wolframite-type MgWO4 in P2/c, on the r2SCAN structure by RPA => bulk modulus 151 GPa [measured: bulk modulus 160 GPa (wolframite, powder, high-pressure x-ray diffraction)]
bcc Ta by BEEF-vdW => bulk modulus 197 GPa [measured: bulk modulus 194 GPa (bcc, ultrasonic)]
Nb$_{2}$CAs MAX phase by vdW-DF2 => bulk modulus 167 GPa [measured: bulk modulus 224 GPa (MAX phase)]
reedmergnerite (NaSi$_{3}$BO$_{8}$) by vdW-DF3-opt2 => bulk modulus 75 GPa [measured: bulk modulus 69 GPa (reedmergnerite, single crystal, high-pressure X-ray diffraction)]